{"compound": "Co2NiMn", "space_group": "I4/mmm, tetragonal", "system": "lattice parameters set to Co2NiAl values", "method": "GGA-PBE", "Fermi-surface average of v_F [10⁵ m/s]": 2.106, "maximum local spin moment [Bohr magnetons]": 2.926}
{"compound": "Hf2ZrTiO8", "space_group": "C222, orthorhombic", "system": "+1.5% biaxial strain parallel to (001)", "method": "GGA-PBEsol", "remark": "doubtful", "hole effective mass (harmonic mean over directions) [mₑ]": 2.247}
{"compound": "ZnInAlO4", "space_group": "Imma, orthorhombic", "method": "GLLB-SC", "remark": "doubtful", "hole effective mass (harmonic mean over directions) [mₑ]": 1.689}
{"compound": "AlGa2Sb3", "space_group": "Imm2", "system": "at 8 GPa", "method": "GLLB-SC", "calculated direct gap E_g,dir [eV]": 1.743}
{"compound": "As2SiO5", "space_group": "Cmc21", "method": "GGA-PBE", "average electron effective mass [mₑ]": 0.64}
{"compound": "BaPbO3 (barium metaplumbate)", "space_group": "Imma, orthorhombic", "system": "+1% [100] uniaxial strain", "method": "r²SCAN", "strain energy [meV atom⁻¹]": 0.681, "applied uniaxial stress (σ > 0 for tension) [GPa]": 1.631}
{"compound": "Co2Ge", "space_group": "Pnma", "system": "+2% biaxial strain in the (010) plane", "method": "PET-OMat-S (machine-learned potential)", "V/N [Å^3/atom]": 11.8}
{"compound": "InAl2N3", "space_group": "Cm, monoclinic", "system": "-1.6% biaxial strain parallel to (100)", "method": "PET-OMat-S+D3(BJ) (machine-learned potential)", "V/N [Å^3/atom]": 11.8}
{"compound": "Hf2Zr2Ni2In5", "space_group": "P2/m, monoclinic", "method": "GGA-PBE", "maximum local spin moment [Bohr magnetons]": 0.000}
{"compound": "YSc2InN4", "space_group": "I-4m2, tetragonal", "system": "under uniaxial strain of -3% in the [110] direction, other dimensions fixed", "method": "DFT-LDA", "calculated bandgap [eV]": 0.45}
{"compound": "CdZnSnGeO6", "space_group": "R3, rhombohedral", "method": "GGA-PBEsol", "average electron effective mass [mₑ]": 0.19}
{"compound": "FeCoB2", "space_group": "P21/m, monoclinic", "method": "PET-OMat-S (machine-learned potential)", "frequency of the lowest Γ-point optical mode (negative values denote imaginary frequencies) [1/cm]": 191.4}
{"compound": "NiSe (nickel selenide)", "space_group": "P63mc, hexagonal", "method": "GGA-PBEsol", "frequency of the lowest Γ-point optical mode (negative values denote imaginary frequencies) [1/cm]": 59.81}
{"compound": "ordered Ta0.75Nb0.25N", "space_group": "Cm, monoclinic", "method": "GGA-PBE", "density of states within about 0.4 eV of the Fermi energy [states/eV per atom]": 0.171}
{"compound": "ordered Ge0.5Si0.5O2", "space_group": "F-43m, cubic", "method": "WC", "calculated bandgap [eV]": 4.03}
{"compound": "ordered Mg0.5Zn0.5O", "space_group": "P3m1, trigonal", "system": "+1% biaxial strain parallel to (0001)", "method": "HSE06@PBE", "calculated bandgap [eV]": 3.29, "experiment": "Mg0.5Zn0.5O (alloy): band gap 4.5 eV (film, metastable solid solution)"}
{"compound": "HfSe2 (hafnium diselenide)", "space_group": "P21/c, monoclinic", "method": "GGA-PBE", "V/N [Å^3/atom]": 23.7}
{"compound": "ordered Ge0.5Si0.5C", "space_group": "I-42d, tetragonal", "method": "PET-MAD-S 1.6 (machine-learned potential)", "formation energy [eV atom⁻¹]": 0.00}
{"compound": "GaInAl2N4", "space_group": "P4/mmm, tetragonal", "system": "at 4 gigapascals", "method": "GGA-PBEsol", "average electron effective mass [mₑ]": 0.27}
{"compound": "ordered SnSe1.25Te0.75", "space_group": "Pm, monoclinic", "method": "DFT-LDA", "density of states within about 0.4 eV of the Fermi energy [states/eV per atom]": 0.347}
{"compound": "2H-copper aluminum oxide", "method": "PET-OMat-S (machine-learned potential)", "V/N [Å^3/atom]": 10.2, "experiment": "volume 9.99 Å³/atom (diffraction)"}
{"compound": "Ge3Hf3N8", "space_group": "Pm", "method": "MACE-MPA-0 (machine-learned potential)", "formation energy [eV atom⁻¹]": -0.75}
{"compound": "Bi2Te2Se", "system": "sheet, +0.8% biaxial strain in its plane", "method": "GGA-PBEsol", "frequency of the lowest Γ-point optical mode (negative values denote imaginary frequencies) [1/cm]": 36.70}
{"compound": "Mg10Al3Sn", "space_group": "Cm, monoclinic", "method": "GGA-PBE", "V/N [Å^3/atom]": 22.0}